First-principles data

P (space group Cmce) (ε_biax = +1.6% in the (010) plane) was studied in PBE+D4, where its calculated band gap E_g equals 0.00 eV. When unstrained P (black phosphorus, Cmce) is measured, the band gap is 0.3 eV (bulk).
InVC2 (space group P3m1) (P3m1 order with 50% unlike pairs) was studied in PBE+SOC (remark: doubtful: a label or description may not fit the structure that was computed), where its density of states within about 0.4 eV of the Fermi energy equals 0.249 states/eV per atom.
BAlN2 (space group P3m1) was studied in GW (G0W0@PBE), where its calculated E_g (direct) equals 6.497 eV.
Within DFT (PBEsol), the tungsten boride WB4 (space group Immm) is found to have a density of states within about 0.2 eV of the Fermi energy of 0.079 states/eV per atom, a VRH shear modulus G of 258.4 GPa and a polycrystalline Young's modulus (Hill) of 603.3 GPa.
Within DFT (PBE), MoW2GeSi5 (space group Cm) ([001] axis strained uniaxially by +1.5%) is found to have a unit cell dimension a of 8.578 Å, a cell parameter along the b axis of 3.232 Å, a lattice parameter c of 9.889 Å, a ρ_calc of 8.879 g cm⁻³, a ⟨d_NN⟩ of 2.614 Å and a minimum distance from Ge to its nearest neighbors of 2.614 Å.
the aluminum gallium telluride Al3GaTe4 (space group I422) (3 GPa) was studied in DFT (PBEsol), where its V/N equals 24.3 Å3/atom.
Within PET-OMat-S (machine-learned potential), GaPO4 (space group I-4) is found to have a V/N of 15.6 Å3/atom. Measurements on GaPO4 (P3121) find a volume of 12.74 Å³/atom (293 K, diffraction).
Within r2SCAN meta-GGA, LaGe2 (space group P6/mmm) (remark: without LO-TO splitting) is found to have a highest Γ-point phonon frequency of 183 cm⁻¹.
A two-dimensional structure of Sb2SeTe2 (uniaxial strain of +0.75% parallel to the shortest primitive vector) was studied in PBE0@PBE (remark: doubtful), where its E_vac − E_VBM equals 5.51 eV.
Within r2SCAN meta-GGA, rutile MoO2 is found to have a density of states within about 0.2 eV of the Fermi energy of 0.197 states/eV per atom, a DOS spin polarization near E_F of 99.99 % and a largest single-site spin moment (m_max) of 1.853 Bohr magnetons.
AsTaS4 (space group Cmmm) was studied in DFT (PBE), where its density of states within about 0.2 eV of the Fermi energy equals 0.226 states/eV per atom.
Within r2SCAN+rVV10, B2S3 (space group R-3c) is found to have a lowest Γ-point phonon frequency excluding acoustic modes (imaginary reported as negative) of 46.87 cm⁻¹.
tiemannite (HgSe) was studied in SevenNet-0+D3(BJ) (machine-learned potential), where its longitudinal wave velocity of the polycrystalline aggregate equals 2.725 km/s, its transverse elastic wave velocity in the polycrystal equals 0.987 km/s and its Debye temperature derived from elastic moduli equals 107.9 K. Measurements on it find a Debye temperature of 151 K (zincblende, from elastic constants, low-temperature limit).
A two-dimensional structure of tungsten molybdenum sulfide WMoS4 (under an in-plane biaxial strain of -0.75%) was studied in GFN1-xTB (tight binding) (remark: doubtful), where its directionally averaged hole effective mass (harmonic mean) equals 1.276 m_e.
C2Si (space group P3m1) (-2.4% biaxial strain in the (0001) plane) was studied in CHGNet 0.3.0 (machine-learned potential), where its E_strained − E_unstrained equals 14.15 meV per atom and its average of the two in-plane principal stresses (tension taken as positive) equals -12.03 GPa.
AlBi2FeO6 (space group R3) was studied in DFT (PBE), where its V/N equals 12.4 Å3/atom.
Within DFT-LDA, CdI2-type FeBr2 ([11-20] axis strained uniaxially by -1%) is found to have a calculated band gap E_g of 0.00 eV.
Within MACE-MPA-0 (machine-learned potential), Mo3Al5 (space group Pmmm) (remark: doubtful: it relaxed to a cell whose proportions differ from the given one's by over 8%) is found to have a lowest Γ-point phonon frequency excluding acoustic modes (imaginary reported as negative) of 86.22 cm⁻¹.
the mercury bromide HgBr (space group I4/mmm) ([100] axis strained uniaxially by -1.6%) was studied in optB88-vdW, where its CBM effective mass equals 0.34 m_e.
Within HSEsol, the lead mercury telluride PbHgTe2 (space group P3m1) is found to have a calculated E_g (direct) of 1.056 eV.
the lithium magnesium indium oxide LiMg6InO8 (space group P4/mmm) (ε_biax = +0.75% in the (110) plane) was studied in DFT (PBE), where its strain component in the direction normal to (110) equals -0.342 %.
Within rVV10, Mo2S3Te (space group P3m1) is found to have a unit cell dimension a of 3.306 Å, a lattice parameter c of 12.86 Å, a ρ_calc of 5.670 g cm⁻³, a ⟨d_NN⟩ of 2.498 Å, a minimum distance from Mo to its nearest neighbors of 2.437 Å and a longest Mo–neighbour distance in the first coordination sphere of 2.741 Å.
Within DFT (PBE), RuNi2Co3 (space group P3m1) is found to have a net magnetic moment μ of 0.92 μB per atom.
Ga2S2Te (space group I4/mmm) (on the lattice of In2S2Te) was studied in PBE+D3, where its calculated band gap E_g equals 0.00 eV.
Within DFT (PBEsol), the barium strontium vanadium oxide BaSrV2O6 (space group P-6m2) (spin-restricted) (remark: doubtful: the cell may not be fully relaxed) is found to have a density of states within about 0.2 eV of the Fermi energy of 0.450 states/eV per atom and an energy difference E − E_FM (reference initialized as FM) of -2.48 meV per V atom.
Within DFT (PBE), the barium bismuth niobium oxide Ba2BiNbO6 (space group Amm2) (remark: doubtful) is found to have a CBM effective mass of 2.35 m_e.
Within DFT-LDA, smithsonite (ZnCO3) (space group R-3c) (ε_biax = -3% in the (10-10) plane) is found to have a calculated band gap E_g of 3.49 eV.
A two-dimensional structure of Zr3S4Se2 was studied in HSE06 hybrid DFT, where its calculated E_g (direct) equals 1.641 eV.
the tungsten molybdenum oxide WMoO6 (space group P4cc) (ε_biax = -0.8% in the (001) plane) was studied in HSE06@PBE, where its calculated E_g (direct) equals 2.533 eV.
Within DFT-LDA, Sr2HfZrO6 (space group P4/mmm) is found to have a formation enthalpy of -3.71 eV atom⁻¹.
the zinc sulfide ZnS (space group P63mc) (P63mc configuration 1 prior to optimization) was studied in DFT (PBE), where its calculated E_g (direct) equals 2.164 eV. In experiments on ZnS (sphalerite, F-43m), the band gap is 3.7 eV (0 K).
the strontium barium fluoride SrBa2F6 (space group P-3m1) (under +1.12% shear between [0001] and [11-20]) was studied in DFT (PBEsol), where its CBM effective mass equals 0.49 m_e.